According to GGA-PBEsol, rhombohedral Hf5GeN8 [R-3m] has an incompressibility of 216 GPa.
At the PET-OMat-S (machine-learned potential) level, Cu6In2N [Fm-3m] shows an incompressibility of 111 GPa.
At the SevenNet-0 (machine-learned potential) level, orthorhombic CoW2Mo [Ama2] shows an incompressibility of 328 GPa.
According to GGA-PBEsol, CuAu-ordered InCuTe2 has an incompressibility of 51 GPa. Experiment gives InCuTe2 (I-42d) a bulk modulus of 45 GPa (at room temperature).
At the GGA-PBEsol level, tetragonal Hf3C2N [I4/mmm] shows an incompressibility of 268 GPa.
At the GGA-PBEsol level, monoclinic ZnAg2GeS4 [Pc] shows an incompressibility of 69 GPa.
According to GGA-PBEsol, monoclinic ZrLuBa2O6 [C2/m] has an incompressibility of 127 GPa.
According to GGA-PBEsol, Hf2Pd2LiAg [Amm2] has an incompressibility of 130 GPa.
At the HSE level, Ti2SiGe [P2/m] shows an incompressibility of 129 GPa.
According to HSE, cubic IrW3 [Pm-3n] has an incompressibility of 346 GPa.
At the PET-OMAD-S (machine-learned potential) level, monoclinic In6Se3S [Pm] shows an incompressibility of 41 GPa.
According to GGA-PBEsol, orthorhombic InLaO3 [Imma] has an incompressibility of 147 GPa.